HSE06 predicts that a neutral Po-on-Zn antisite in ZnPo in F-43m (32-atom cell) has a calculated largest energy gap near the Fermi level of 0.672 eV and a calculated HOMO-LUMO energy gap ΔE_HL of 0.000 eV.

r2SCAN predicts that a (110)-oriented surface of Mg2FeGa3 in No. 63 (slab thickness = 9.0 Å) has a calculated band gap E_g of 0.0 eV.

r2SCAN+D3(BJ)-ATM+SOC predicts that tantalum at the iridium position (TaIr) in arsenopyrite-type IrN2 (on 1 of 12 sublattice sites) has a ΔE_sub of -2.1 eV.

MS0 gives a thin (0001)-oriented layer of Fe (approx. thickness 8 Å, Ag instead of the outermost Fe) a calculated band gap E_g of 0.0 eV.

HSE06 gives nitrogen at the oxygen position (NO) (site 3 of 3) in Cs3ReO5 in No. 63 (on 1 of 20 sublattice sites) a ΔV_atom/V_atom of 0.729 %.

PBEsol+DMFT predicts that Fe substituting for Al in TaCo2Al in Fm-3m (1 in 8) has a largest long-lived d-shell local moment in the paramagnetic state of 2.479 μ_B and a maximum short-time (τ = 0) d-shell moment of 2.708 μ_B.

HSEsol predicts that a (100)-oriented surface of Sc3Zn7Ga2 in No. 12 (slab thickness = 8.5 Å) has an electronic density of states near the Fermi level (within about 0.2 eV) of 0.429 states/eV per atom.

When KTaO3 (Pm-3m) is measured, the band gap is 3.6 eV (n-type). HISS predicts that the (11-20) surface of KTaO3 in R-3 (10.9 Å film) has a calculated band gap E_g of 6.8 eV.

r2SCAN+D3(BJ)-ATM gives a (11-20)-oriented surface of Ge3C in No. 166 (slab thickness = 9.1 Å) a surface energy σ of 0.8 J m-2.

TASK gives neutral interstitial copper (Cu_i) in ordered Cd0.25Zn0.75Te in No. 160 (32-atom supercell) a calculated largest energy gap near the Fermi level of 1.691 eV and a calculated HOMO-LUMO energy gap ΔE_HL of 0.000 eV.

r2SCAN predicts that a thin (110)-oriented layer of TaPd2Zn (approx. thickness 8 Å, Co instead of the outermost Pd) has a magnetic moment of 0.3 μB per atom.

PBEsol gives Co substituting for Cu in PdCu2In in P4/mmm (1 in 16) an electronic density of states near the Fermi level (within about 0.4 eV) of 0.396 states/eV per atom, a spin polarization near E_F of -7.75 %, a total spin magnetic moment of the cell of 0.602 μ_B and a largest atomic spin magnetic moment of 0.706 μ_B.

HSE06 gives a (101)-oriented surface of Ti4Mo in No. 87 (slab thickness = 8.7 Å) (remark: doubtful: it includes the strain energy of another functional's geometry) a surface energy σ of 2.3 J m-2.

HSE06 predicts that Al5B20C2N23 in P1 (middle pair) has a calculated largest energy gap near the Fermi level of 2.385 eV and a calculated HOMO-LUMO energy gap ΔE_HL of 1.357 eV.

HSE06 gives stannite-type Cu2HgSnTe4 (remark: doubtful) a calculated largest energy gap near the Fermi level of 0.436 eV and a calculated HOMO-LUMO energy gap ΔE_HL of 0.436 eV.

HSE06 gives NaO2Br in No. 14 a V/N of 18 Å³ per atom.

optPBE-vdW predicts that a (110)-oriented surface of Rh5Pd in No. 123 (slab thickness = 3.8 Å) has a work function φ of 5.4 eV.

HSE06 gives hafnium at the titanium position (HfTi) (site 2 of 2) in Th2S3-type Ti2O3 (6.25% Hf substitution) a lattice parameter along the a axis of 7.816 angstrom, a b lattice parameter of 2.841 angstrom, a cell length c of 8.129 angstrom, an average nearest-neighbor distance at the 7-coordinate dopant site of 2.127 angstrom and a ΔV_atom/V_atom of 1.539 %.

r2SCAN+rVV10 predicts that a neutral silicon-on-ruthenium antisite defect (SiRu) in MgRuSi4 in No. 69 (24-atom supercell) has an electronic density of states near the Fermi level (within about 0.4 eV) of 0.315 states/eV per atom.

optB88-vdW predicts that a neutral vacant aluminum site (VAl) (site 2 of 2) in LaFeAl2O6 in No. 146 (40-atom supercell) (remark: not the ground state; doubtful: the moment doesn't fit the electron count, so bands are partly filled on this k-mesh) has a total spin magnetic moment of the cell of 13.81 μ_B and a largest atomic spin magnetic moment of 3.021 μ_B.

HSE06 predicts that 4H-Ge has a calculated largest energy gap near the Fermi level of 0.689 eV and a calculated HOMO-LUMO energy gap ΔE_HL of 0.689 eV.

In experiments on undoped Si (Cmcm), the band gap is 1.29 eV (powder, optical absorption edge). HISS gives tungsten at a substitutional site (WSi) (site 2 of 3) in open-framework Si (Si24) (on 1 of 36 sublattice sites) a calculated largest energy gap near the Fermi level of 1.258 eV, a calculated HOMO-LUMO energy gap ΔE_HL of 1.258 eV, a total spin magnetic moment of the cell of 2 μ_B and a largest atomic spin magnetic moment of 1.341 μ_B.

revTPSS predicts that the (11-20) surface of wurtzite AlP in P63mc (11.6 Å film) has an ionization energy of 5.8 eV.

HSE06 gives a neutral vacant indium site (VIn) (site 2 of 6) in In6GaAlP8 in No. 160 (48-atom supercell) (remark: doubtful: the run may have ended in a false, metastable or unconverged electronic or spin state) a calculated largest energy gap near the Fermi level of 0.637 eV and a calculated HOMO-LUMO energy gap ΔE_HL of 0.000 eV.